First-principles data

NbO4Sn in Cmmm, no. 65 was studied in r²SCAN+rVV10, where its density of states N(E) averaged over approximately E_F ± 0.2 eV equals 0.237 states/eV per atom.

Within GFN1-xTB (tight binding), S2Ti in P-3m1, no. 164 (+1.5% biaxial strain in the (0001) plane) (remark: doubtful: it relaxed to a cell whose proportions differ from the given one's by over 8%) is found to have a density of states N(E) averaged over approximately E_F ± 0.2 eV of 0.416 states/eV per atom, an avg. Fermi velocity v_F of 0.984 10⁵ m/s, an energy difference ΔE with respect to the unstrained lattice of 3.229 meV per atom and a mean in-plane stress σ_∥ (positive = tensile) of 1.772 GPa.

Li3Bi in P63/mmc was studied in PBE (remark: doubtful: the average over energy may be far from the value at the Fermi level itself, and can even change the other way), where its density of states N(E) averaged over approximately E_F ± 0.2 eV equals 0.178 states/eV per atom.

CrHfN4Zr2 in C2/m, no. 12 (on the lattice of HfZr2TiN4) was studied in r2SCAN, where its density of states N(E) averaged over approximately E_F ± 0.2 eV equals 0.348 states/eV per atom, its spin polarisation in the vicinity of the Fermi level equals 11.31 % and its highest spin moment of any atom equals 2.597 μB.

Within r2SCAN, a sheet of TiPtSe2Te2 is found to have a density of states N(E) averaged over approximately E_F ± 0.2 eV of 0.233 states/eV per atom.

Within PBE+SOC, MoN2Ti in P-3m1, no. 164 (remark: doubtful) is found to have a density of states N(E) averaged over approximately E_F ± 0.2 eV of 0.281 states/eV per atom.

Within PBE, HfAuGa in P-6m2 (+1.5% biaxial strain in the (0001) plane) is found to have a density of states N(E) averaged over approximately E_F ± 0.2 eV of 0.483 states/eV per atom, an energy difference ΔE with respect to the unstrained lattice of 6.388 meV per atom and a mean in-plane stress σ_∥ (positive = tensile) of 3.846 GPa.

Within r2SCAN, TaTiSi2 in Cmmm is found to have a density of states N(E) averaged over approximately E_F ± 0.2 eV of 0.461 states/eV per atom and an avg. Fermi velocity v_F of 4.765 10⁵ m/s.

ordered Hf0.5Zr0.5WP2 in Pmm2, no. 25 (-0.75% biaxial strain in the (010) plane) was studied in r2SCAN (remark: doubtful), where its density of states N(E) averaged over approximately E_F ± 0.2 eV equals 0.120 states/eV per atom.

CaBe2Ge2-type As2Pt2Sr was studied in PBE (remark: doubtful), where its density of states N(E) averaged over approximately E_F ± 0.2 eV equals 0.624 states/eV per atom.

Within PBE, Ti4H5 in P-42m is found to have a density of states N(E) averaged over approximately E_F ± 0.2 eV of 0.577 states/eV per atom.

Within SCAN, TiVO4 in Cmmm is found to have a density of states N(E) averaged over approximately E_F ± 0.2 eV of 0.391 states/eV per atom, a spin polarisation in the vicinity of the Fermi level of 100 % and a highest spin moment of any atom of 1.007 μB.

Sr2MgReS6 in Fm-3m (started as Fm-3m) was studied in r2SCAN, where its density of states N(E) averaged over approximately E_F ± 0.2 eV equals 0.604 states/eV per atom.

Within PBEsol, C5Nb2Ta2W in Imm2, no. 44 is found to have a density of states N(E) averaged over approximately E_F ± 0.2 eV of 0.394 states/eV per atom.

Within PBEsol, Hf2Pd in I4/mmm, no. 139 is found to have a density of states N(E) averaged over approximately E_F ± 0.2 eV of 0.639 states/eV per atom and an avg. Fermi velocity v_F of 4.576 10⁵ m/s.

IrPtRu3Si5 in P4mm, no. 99 was studied in optB86b-vdW, where its density of states N(E) averaged over approximately E_F ± 0.2 eV equals 0.380 states/eV per atom.

hexagonal Ag2O (+4.5% biaxial strain in the (0001) plane) was studied in PBEsol+SOC, where its density of states N(E) averaged over approximately E_F ± 0.2 eV equals 0.555 states/eV per atom and its avg. Fermi velocity v_F equals 4.044 10⁵ m/s.

Within r2SCAN, FeMn in P4/mmm, no. 123 (remark: doubtful: the run may have ended in a false, metastable or unconverged electronic or spin state) is found to have a density of states N(E) averaged over approximately E_F ± 0.2 eV of 1.404 states/eV per atom and an avg. Fermi velocity v_F of 3.291 10⁵ m/s.

Within PBEsol, As2CaZr in R-3m, no. 166 is found to have a density of states N(E) averaged over approximately E_F ± 0.2 eV of 0.174 states/eV per atom and an avg. Fermi velocity v_F of 5.904 10⁵ m/s.

Within PBE, SiTi in Cmmm, no. 65 (-1.5% biaxial strain in the (001) plane) is found to have a density of states N(E) averaged over approximately E_F ± 0.2 eV of 0.549 states/eV per atom, an energy difference ΔE with respect to the unstrained lattice of 4.202 meV per atom and a mean in-plane stress σ_∥ (positive = tensile) of -2.938 GPa.

Within r²SCAN+rVV10, Ti3CN2 in I4/mmm is found to have a density of states N(E) averaged over approximately E_F ± 0.2 eV of 0.336 states/eV per atom.

ordered Sn0.5Ge0.25Si0.25 in Cm, no. 8 was studied in WC, where its density of states N(E) averaged over approximately E_F ± 0.2 eV equals 0.371 states/eV per atom and its avg. Fermi velocity v_F equals 9.308 10⁵ m/s.

In the lab, unstrained Ge2LaMn2 (I4/mmm) shows an ordered moment of 3 μB (for Mn, 2 K, neutron diffraction). Ge2LaMn2 in I4/mmm, no. 139 (-4.5% biaxial strain in the (001) plane) was studied in PBEsol, where its density of states N(E) averaged over approximately E_F ± 0.2 eV equals 0.640 states/eV per atom, its spin polarisation in the vicinity of the Fermi level equals -10.19 % and its highest spin moment of any atom equals 2.133 μB.

GePb3C6 in R3m was studied in LDA, where its density of states N(E) averaged over approximately E_F ± 0.2 eV equals 0.190 states/eV per atom.